DFT results

At the r2SCAN+SOC level, Ca₅Ag (P4/mmm) shows a density of states within about 0.4 eV of the Fermi energy of 0.958 states/eV per atom. At the HSE06 level, Pt₄Al (I4/m) shows a density of states within about 0.4 eV of the Fermi energy of 0.686 states/eV per atom and a max. Γ phonon freq. (computed cell) of 227.3 cm⁻¹. At the r2SCAN level, YLu3Zr2P6 (Amm2) shows a density of states within about 0.4 eV of the Fermi energy of 0.254 states/eV per atom. According to LDA, AlB2-type YB₂ has a density of states within about 0.4 eV of the Fermi energy of 0.361 states/eV per atom. According to BEEF-vdW, V₄C₂As₃P (Pm) has a density of states within about 0.4 eV of the Fermi energy of 0.619 states/eV per atom. At the optPBE-vdW level, PtF3 (R-3c) shows a density of states within about 0.4 eV of the Fermi energy of 0.585 states/eV per atom. At the LDA level, Ti₄NbCo (P4/mmm) shows a density of states within about 0.4 eV of the Fermi energy of 1.226 states/eV per atom and a largest atomic spin magnetic moment of 0.000 μB. At the LDA level, Cu₁₀InSn (C2/m) shows a density of states within about 0.4 eV of the Fermi energy of 0.279 states/eV per atom. At the WC level, Hf₄NbVC₆ (C2/m) shows a density of states within about 0.4 eV of the Fermi energy of 0.306 states/eV per atom. At the r2SCAN level, Nb₃Mo (C2/m) shows a density of states within about 0.4 eV of the Fermi energy of 0.963 states/eV per atom and a max. Γ phonon freq. (computed cell) of 236.3 cm⁻¹. At the vdW-DF-C09 level, MnB2 (Cmmm) (remark: not the ground state) shows a density of states within about 0.4 eV of the Fermi energy of 0.453 states/eV per atom, a near-EF spin polarization of 3.14 % and a largest atomic spin magnetic moment of 1.956 μB. Experiment gives MnB2 (P6/mmm) an ordered moment of 2.6 μB (powder, for Mn, neutron diffraction). According to HSE06, In₇SnPb (P312) has a density of states within about 0.4 eV of the Fermi energy of 0.412 states/eV per atom, a max. Γ phonon freq. (computed cell) of 101.3 cm⁻¹ and a mixing energy relative to In₇Sn₂ and In₇Pb₂ in the P-31m structure of 1.190 meV atom⁻¹. At the LAK level, HfZr₂Ag (Cmmm) shows a density of states within about 0.4 eV of the Fermi energy of 0.802 states/eV per atom. According to PBEsol, AgPdSn (Amm2) has a density of states within about 0.4 eV of the Fermi energy of 0.302 states/eV per atom, a max. Γ phonon freq. (computed cell) of 198.6 cm⁻¹, a directionally averaged bare plasma frequency of 6.280 eV and a bulk resistivity × MFP, directional mean of 12.87 10⁻¹⁶ Ω m². At the BLYP level, Pt₄AgCu₅ (Pmmm) shows a density of states within about 0.4 eV of the Fermi energy of 0.776 states/eV per atom. At the HSEsol level, TaNi₂ (Cmmm) shows a density of states within about 0.4 eV of the Fermi energy of 0.719 states/eV per atom. At the rev-vdW-DF2 level, FeVO₄ (F222) shows a density of states within about 0.4 eV of the Fermi energy of 0.278 states/eV per atom and a largest atomic spin magnetic moment of 3.438 μB. In experiments on FeVO4 (P-1), the ordered moment is 4.51 μB (for Fe, the largest of three sites, along the ellipse's major axis, at 2 K, by neutron diffraction). At the PBEsol level, HfNb₂V₃N₆ (P312) shows a density of states within about 0.4 eV of the Fermi energy of 0.451 states/eV per atom, a near-EF spin polarization of -2.06 %, a Voigt–Reuss–Hill shear modulus of 195.4 GPa, a VRH-averaged elastic modulus E of 483.4 GPa, an elastic stiffness coefficient c11 of 479.0 GPa and an elastic stiffness coefficient c12 of 183.7 GPa. According to rev-vdW-DF2, SrCaP (P2/m) has a density of states within about 0.4 eV of the Fermi energy of 0.519 states/eV per atom and a mixing energy relative to Sr₂P and Ca₂P in the R-3m structure of 1.884 meV atom⁻¹. According to PBEsol, ordered MgAl₂.₅In₀.₅ (C222) has a density of states within about 0.4 eV of the Fermi energy of 0.391 states/eV per atom, a max. Γ phonon freq. (computed cell) of 294.1 cm⁻¹ and a mixing energy relative to MgIn₃ and MgAl₃ in the I4/mmm structure of 34.61 meV atom⁻¹. At the r2SCAN+rVV10 level, CdMnSn (P4/nmm) (remark: not the ground state) shows a density of states within about 0.4 eV of the Fermi energy of 0.517 states/eV per atom, a max. Γ phonon freq. (computed cell) of 200.7 cm⁻¹ and a largest atomic spin magnetic moment of 4.042 μB. According to r2SCAN+SOC, W₂Ti₄C₅Si (P3m1) (on the lattice of W2Mo4C5Si) has a density of states within about 0.4 eV of the Fermi energy of 0.476 states/eV per atom. At the SOGGA level, W3Ta (R-3m) shows a density of states within about 0.4 eV of the Fermi energy of 0.390 states/eV per atom. At the PBEsol level, ScAlIr2 (P4/mmm) shows a density of states within about 0.4 eV of the Fermi energy of 0.186 states/eV per atom, a Voigt–Reuss–Hill shear modulus of 99.30 GPa, a VRH-averaged elastic modulus E of 257.7 GPa, a max. Γ phonon freq. (computed cell) of 345.4 cm⁻¹, a Poisson's ratio (Voigt–Reuss–Hill average) of 0.298 and a vL (polycrystal) of 5.178 km/s.